DFT results

1. Ru in R-3m: HSE06 density of states within about 0.2 eV of the Fermi energy 0.676 states/eV per atom, ⟨vF⟩ 6.717 10⁵ m/s
2. VCo3Ni4 in I4/mmm: r2SCAN (remark: doubtful) density of states within about 0.2 eV of the Fermi energy 0.719 states/eV per atom, near-EF spin polarization -39.55 %, maximum local spin moment 2.054 μB
3. Ca2GaAl2 in C2/m, (010) surface, 4.5 Å film: r2SCAN+SOC density of states within about 0.2 eV of the Fermi energy 0.513 states/eV per atom
4. Co1 Ru1 Si2 Ta2 in No. 166: LDA density of states within about 0.2 eV of the Fermi energy 0.799 states/eV per atom
5. Cu2 Pt1 Rh1 in No. 160: HSE06 density of states within about 0.2 eV of the Fermi energy 0.615 states/eV per atom, ⟨vF⟩ 4.955 10⁵ m/s
6. Hf1 S8 V2 Zr1 in No. 12, 2D sheet, number of layers: 2: LDA density of states within about 0.2 eV of the Fermi energy 0.381 states/eV per atom, near-EF spin polarization 87.29 %, maximum local spin moment 0.946 μB
7. Au1 Pd1 Sn1 in No. 107, (110) slab, 12.5 Å slab: r2SCAN density of states within about 0.2 eV of the Fermi energy 0.288 states/eV per atom
8. Al1 Mn1 Si1 in No. 129, (001) slab, 22.8 Å slab: HSE06 density of states within about 0.2 eV of the Fermi energy 0.287 states/eV per atom, near-EF spin polarization 7.99 %, maximum local spin moment 3.328 μB
9. Ni1 Ru4 V3 in No. 139, (100) slab, 6.3 Å slab: r2SCAN density of states within about 0.2 eV of the Fermi energy 1.095 states/eV per atom
10. Al1 Ru4 Ta3 in No. 166, (11-20) slab, 8.7 Å slab: r2SCAN density of states within about 0.2 eV of the Fermi energy 0.489 states/eV per atom
11. Cr1 Ir2 Rh1 in No. 139: PBEsol density of states within about 0.2 eV of the Fermi energy 1.018 states/eV per atom, ⟨vF⟩ 4.308 10⁵ m/s, near-EF spin polarization 15.94 %, VRH shear modulus G 203.6 GPa, E_Hill 504.6 GPa, elastic tensor component C11 526.8 GPa
12. IrB in Pnma: HSE06 density of states within about 0.2 eV of the Fermi energy 0.070 states/eV per atom
13. Ca3 Ga1 In1 in No. 63, (001) slab, 7.9 Å slab: r2SCAN (remark: doubtful) density of states within about 0.2 eV of the Fermi energy 0.748 states/eV per atom
14. TiVN in P4/nmm, (100) surface, 7.5 Å film: rVV10 density of states within about 0.2 eV of the Fermi energy 0.775 states/eV per atom
15. Al3 Pd1 Sr1, film with its surfaces parallel to the (100) planes, thickness ≈ 13 Å, Mg substituted for the outermost Al: HISS density of states within about 0.2 eV of the Fermi energy 0.364 states/eV per atom
16. FeB in Cmcm: HSE06 density of states within about 0.2 eV of the Fermi energy 0.264 states/eV per atom, near-EF spin polarization -35.80 %, maximum local spin moment 2.379 μB; vs experiment: FeB (Pnma): ordered moment 1.1 μB (for Fe, 4 K, magnetisation)